- orthorhombic TaHfMg<sub>3</sub>La<sub>3</sub>O<sub>12</sub> in Fddd, No. 70: DFT (r2SCAN) (remark: with most of the surface rearranged) elongation ratio of the Wulff shape 1.04, flatness of the equilibrium crystal habit 1.01, fractional area of the dominant set of symmetry-equivalent faces on the Wulff polyhedron 43 %, mean surface energy of the equilibrium morphology 1.39 J/m2, energy of formation for a particle 5 nanometres in size -3.317 eV atom⁻¹, equilibrium crystal shape (ECS) sphericity Ψ 0.96
- trigonal GaCH<sub>3</sub>Te in P3m1, No. 156: hybrid DFT (HSE06) theoretical smallest direct band-gap energy E<sub>g</sub>,dir 3.02 eV
- monoclinic TaNdO<sub>4</sub> in P2, No. 3: r²SCAN, with faces that a learned potential relaxed and DFT didn't E<sub>f</sub> (5 nm NP, from slabs relaxed by MLIP, not DFT) -3.347 eV atom⁻¹
- tetragonal In<sub>3</sub>Cu<sub>3</sub>Pd<sub>4</sub>Ni<sub>2</sub> in P4/mmm, No. 123: DFT (r2SCAN) (remark: the magnetic order is undecided) maximum local moment m<sub>max</sub> 0.51 μ_B, saturation magnetic polarisation J<sub>s</sub> 0.00 T, absolute spin polarisation at the Fermi level 0.00 %, min(E<sub>non</sub>-FM) − E<sub>FM</sub> -1 meV per magnetic atom
- cubic V<sub>2</sub>AlSe<sub>4</sub> in Fd-3m, No. 227: r²SCAN+rVV10 magnetization M 0.00 Bohr magnetons per atom
- orthorhombic InNdO<sub>3</sub> in Pnma, No. 62: hybrid DFT (HSE06) (remark: 4f levels left out) theoretical smallest direct band-gap energy E<sub>g</sub>,dir 4.24 eV [observed: optical gap 4.13 eV (powder, diffuse reflectance)]
- monoclinic TlGe<sub>2</sub>PH<sub>4</sub>Cl<sub>6</sub> in P2<sub>1</sub>, No. 4: r²SCAN+rVV10 mean atomic volume 21.4 Å^3/atom
- triclinic TiGe<sub>6</sub>NbMoF<sub>24</sub> in P-1, No. 2: r²SCAN+U+rVV10 formation energy per atom -2.68 eV atom⁻¹
- NaAgAl2F8 in Amm2: hybrid DFT (HSE06) formation energy per atom -3.17 eV atom⁻¹
- rhombohedral InTlO<sub>2</sub> in R32, No. 155: r²SCAN+rVV10 density 7.92 g/cm³, decomposition energy (negative if stable) 165 meV atom⁻¹, cohesive energy 3.96 eV atom⁻¹
- monoclinic SnIrGe in C2/m, No. 12: DFT (r2SCAN) density 11.27 g/cm³, cohesive energy 4.98 eV atom⁻¹, total density of states (TDOS) at E<sub>F</sub> 0.247 per eV per atom
- cubic SnMn<sub>4</sub>Se<sub>8</sub> in F-43m, No. 216: DFT (r2SCAN) magnetization M 1.20 Bohr magnetons per atom
- (130)-oriented orthorhombic CoW<sub>2</sub>VB<sub>3</sub> surface in Cmcm, No. 63, treated as non-magnetic: DFT (r2SCAN) γ<sub>surf</sub> 3.36 J/m2
- trigonal Mn<sub>3</sub>H<sub>4</sub>As<sub>2</sub>O<sub>8</sub> in P-3, No. 147: r²SCAN+U+rVV10 (remark: the magnetic order is undecided) maximum local moment m<sub>max</sub> 4.30 μ_B, saturation magnetic polarisation J<sub>s</sub> 0.29 T, min(E<sub>non</sub>-FM) − E<sub>FM</sub> -7 meV per magnetic atom
- (213)-oriented tetragonal Al<sub>2</sub>TaTi surface in I4/mmm, No. 139: DFT (r2SCAN) vacuum work function 4.09 eV
- (20-23)-oriented hexagonal Mo<sub>3</sub>Zr<sub>2</sub>C<sub>5</sub> surface in P-6m2, No. 187: DFT (LDA) γ<sub>surf</sub> 3.08 J/m2
- HfMoC2 in R3m: DFT (r2SCAN) theoretical band gap E<sub>g</sub> 0.00 eV
- rhombohedral TiThBa<sub>2</sub>O<sub>6</sub> in R-3, No. 148: DFT (r2SCAN) magnetization M 0.00 Bohr magnetons per atom
- orthorhombic Zr<sub>2</sub>SrBaO<sub>6</sub> in Pmn2<sub>1</sub>, No. 31: hybrid DFT (HSE06) theoretical band gap E<sub>g</sub> 5.08 eV
- (10-1)-oriented monoclinic Au<sub>2</sub>Pt<sub>3</sub>Mg<sub>3</sub>B surface in C2/m, No. 12: DFT (r2SCAN) γ<sub>surf</sub> 1.07 J/m2
- CoPt2Al2 in I4/mmm, (105) surface, no spin: DFT-PBEsol vacuum work function 5.09 eV
- (10-14)-oriented rhombohedral Ni<sub>3</sub>Sc surface in R-3m, No. 166: DFT (r2SCAN) vacuum work function 3.54 eV
- NaYP₂S₆ in No. 4, no spin: r²SCAN+rVV10 density 2.84 g/cm³, cohesive energy 4.19 eV atom⁻¹
- NiAs-type VP: r²SCAN+rVV10 mean atomic volume 13.8 Å^3/atom [observed: volume 13.62 Å³/atom (diffraction)]